Simulation summary

BaAlBO3F2 [P-62c, #190] / r²SCAN with independent particles and HSE06's gap / V-number: 82.8 / polarization-dependent absorption edge shift: 0.06 eV / independent-particle electronic dielectric constant: 2.61 / photovoltaic efficiency limit for an absorber thickness of 500 nm: 0.0 % / absorption coefficient at 589 nm: 0.00 per μm
CaRuO3 [Pnma] / r²SCAN / net spin moment: 0.40 Bohr magnetons per atom
PdTeI2 [P-1], (001) surface / r²SCAN+rVV10 / E_vac − E_VBM: 5.80 eV
InTeBr [P2_1/c, #14] / a photodiode's simulation (drift-diffusion, with HSE06's gap and AMSET on r²SCAN's bands) (remark: for evenly absorbed light, since the calculation absorbs none) / photodetector bandwidth: 0.69 GHz / saturation current density J_sat: 153.7 A/cm²
K2GeSe4 [P2_1/c, #14] / r²SCAN+rVV10 / net spin moment: 0.00 Bohr magnetons per atom
NaGaTe2 [I4/mcm] / AMSET without the carriers' screening of phonons (r²SCAN's bands fitted to HSE06's, with spin-orbit coupling) / relative contribution of polar optical phonons to electron scattering in the pure crystal at 600 K: 100 % / AMSET n-type PF_best/PF_worst at 600 K and the optimal doping for the best axis: 1.3 / n-type PF_max at 600 K (AMSET, best axis): 4.8 μW/(cm K²) / electron conductivity σn at 600 K (10¹⁹ electrons/cm³, AMSET): 78 S/cm / AMSET carrier mobility at an n-type doping level of 10¹⁹ cm⁻³ and T = 600 K: 49 cm2/V·s
wurtzite BeSe [P6_3mc, #186] / r²SCAN / mass density: 4.24 g/cm3 / formation energy with respect to competing phases: 7 meV/atom / atomization energy per atom: 4.09 eV/atom [observed: BeSe (F-43m): cohesive energy = 725 kJ/mol (heats of formation); BeSe (sphalerite, F-43m): density = 4.315 g/cm³]
Sc2O2S [P-3m1, #164] / r²SCAN / net spin moment: 0.00 Bohr magnetons per atom
ScTi2O5 [C2/c] / r²SCAN / modulus of rigidity: 88 GPa / Young's modulus: 230 GPa
HgPr2O2 [I4/mmm, #139] / r²SCAN / mass density: 7.93 g/cm3 / formation energy with respect to competing phases: 5 meV/atom / density of states at the Fermi energy: 0.29 per eV per atom
Y2MoO6 [C2/c] / r²SCAN+U / V/N: 12.7 Å3/atom [observed: volume = 12.70 Å³/atom (diffraction)]
hexagonal Li2O2 [P63/mmc], temperature: 300 / Boltzmann equation in the hybrid HSE06 / orientationally averaged κph at T = 300 K from the BTE with HSE06 force constants: 4.97 W/mK / lattice thermal conductivity along the least conductive direction at 300 K (BTE, HSE06): 4.41 W/mK / highest-to-lowest directional ratio of lattice thermal conductivity κl at 300 K obtained by solving the BTE with HSE06: 1.19 / mean relative phonon linewidth at 300 K (BTE, HSE06): 5.26 % / fractional contribution of the wave-like channel to κph at T = 300 K (BTE, HSE06 force constants): 12.57 %
ordered CuBSe0.5S1.5 [C2, #5] / r²SCAN+rVV10 / formation energy per atom: -0.39 eV/atom
Ti2VO6 [P42/mnm] / r²SCAN+U / V/N: 10.2 Å3/atom
Ca3SiN3 [R-3, #148] / Boltzmann equation in r²SCAN / fractional contribution of intermode tunnelling to κph at T = 300 K from the phonon Boltzmann equation in r2SCAN: 4.57 % / lattice thermal conductivity anisotropy ratio κ_max/κ_min at 300 K (BTE, r2SCAN): 1.11 / minimum over directions of the lattice thermal conductivity κl at 300 K from r2SCAN Boltzmann transport: 7.31 W/mK / average relative linewidth ⟨Γ/ω⟩ at 300 K from the r2SCAN phonon Boltzmann equation: 1.45 % / r2SCAN direction-averaged lattice thermal conductivity κL at 300 K: 7.84 W/mK
ordered In1.5Ga0.5O3 [R3, #146], temperature: 300 / r²SCAN / r2SCAN Boltzmann-transport lattice thermal conductivity κl along the best-conducting direction at 300 K: 10.78 W/mK / average lattice thermal conductivity κL at 300 K without isotope scattering (Boltzmann transport equation, r2SCAN): 10.67 W/mK / 4ph scattering rate Γ_4ph normalised by the total rate for heat-carrying modes at 300 K (BTE with r2SCAN force constants): 3.9 % / cutoff MFP giving half of the total lattice thermal conductivity at 300 K by the BTE with the r2SCAN meta-GGA: 85.0 nm / lattice thermal conductivity along the a axis at 300 K from the Boltzmann transport equation with r2SCAN: 10.78 W/mK / κ_lat,b (300 K, BTE, r2SCAN): 10.78 W/mK
HgCu4Y [F-43m, #216] / r²SCAN / mass density: 9.88 g/cm3 / formation energy with respect to competing phases: -25 meV/atom / atomization energy per atom: 3.61 eV/atom / density of states at the Fermi energy: 0.44 per eV per atom
Cu2CdSnTe4 [I-42m], gap: HSE06, wavelength: 193, period: 100, width: 30, height: 150 / r²SCAN+rVV10 with the gap of HSE06, with independent particles / film RI at 193 nm: 1.93 / k (film, λ = 193 nm): 2.22
Si2Se [Cmcm] / HSE / calculated band-gap energy: 0.51 eV
CaAuBi [F-43m] / GGA-PBEsol / formation energy per atom: -0.74 eV/atom
ZnInAsTe [R3m] / r²SCAN+rVV10 / lattice thermal conductivity along the a axis at 300 K from the Boltzmann transport equation with r2SCAN: 13.14 W/mK / κ_lat,b (300 K, BTE, r2SCAN): 13.14 W/mK / lattice thermal conductivity κL in the c direction at 300 K from the phonon BTE with the r2SCAN functional: 10.56 W/mK / cutoff MFP giving half of the total lattice thermal conductivity at 300 K by the BTE with the r2SCAN meta-GGA: 201.3 nm / average lattice thermal conductivity κL at 300 K without isotope scattering (Boltzmann transport equation, r2SCAN): 12.47 W/mK / 4ph scattering rate Γ_4ph normalised by the total rate for heat-carrying modes at 300 K (BTE with r2SCAN force constants): 15.2 %
NbLaSi [P4/nmm, #129] / r²SCAN / second-highest principal plasma energy divided by the highest: 1 / flat-surface absorptance averaged over the solar spectrum: 45 % / visible light transmission (VLT) at 10 nm film thickness: 20 % / Q_LSP (−ε′/ε″) at 633 nm: 0.00 / reflectivity R(λ = 633 nm): 55 % / polarised reflectance contrast ΔR at 633 nm: 7 points
stillwellite-type NdSiBO5 [P3_1, #144] / r²SCAN / r2SCAN Boltzmann-transport lattice thermal conductivity κl along the best-conducting direction at 300 K: 6.12 W/mK
CoRe3 [P6_3/mmc, #194] / r²SCAN / largest site-resolved magnetic moment: 0.83 μ_B / saturation magnetic polarisation Js: 0.14 T / magnitude of the spin polarization at the Fermi level: 41 % / energy advantage of parallel spin alignment over the best alternative arrangement: 11 meV per magnetic atom
chalcopyrite ZnGeAs2 [I-42d, #122] / HSE / calculated smallest direct band-gap energy Eg,dir: 1.04 eV [observed: band gap = 1.15 eV (chalcopyrite, at Γ)]
CuLaSe2 [P2_1/c, #14] / an optimally tuned hybrid (PBE-based) / optimally tuned αSR: 31.8 % / spread of the Wannier function used for tuning: 2.83 Å²
Ac4GeSe3 [R-3m, #166] / r²SCAN / majority-minus-minority spin polarisation of the current: 0.00 % / minimum plasma frequency over all directions: 2.86 eV / ħω_p (largest principal component): 3.14 eV / resistivity × mean free path (ρλ): 35.2 10⁻¹⁶ Ω m² / resistivity times electron mean free path along the axis where the product is smallest: 32.5 10⁻¹⁶ Ω m² / highest ρλ among the transport axes: 42.4 10⁻¹⁶ Ω m²
ZrTi2O [Cc] / r²SCAN / mass density: 5.59 g/cm3 / formation energy with respect to competing phases: 85 meV/atom / atomization energy per atom: 5.95 eV/atom / density of states at the Fermi energy: 0.39 per eV per atom
HfSiO4 [I4_1/amd, #141] / GGA-PBEsol / mass density: 6.95 g/cm3 / formation energy with respect to competing phases: -36 meV/atom [observed: density = 7 g/cm³ (tetragonal, 298 K)]
InYO3 [R-3, #148], (01-12) surface / r²SCAN / E_vac − E_VBM: 5.28 eV
WAlB [Cmcm] / r²SCAN / K0: 245 GPa
pyrochlore Ca2Sb2O7 / r²SCAN / mass density: 5.23 g/cm3 / formation energy with respect to competing phases: 27 meV/atom / atomization energy per atom: 4.98 eV/atom